compound  symmetry  case  functional  remark  result  experiment
wurtzite CdS  P6_3mc, no. 186  -  Stillinger-Weber (force field)  -  volume 25 Å³/atom  volume = 25.12 Å³/atom (diffraction)
GaNi9Sc2  P4/mmm, no. 123  (001) plane strained biaxially by +2.4%, remaining dimensions unchanged  r2SCAN  doubtful  energy relative to the unstrained cell 15.06 meV/atom; mean in-plane stress, positive in tension 7.936 GPa  -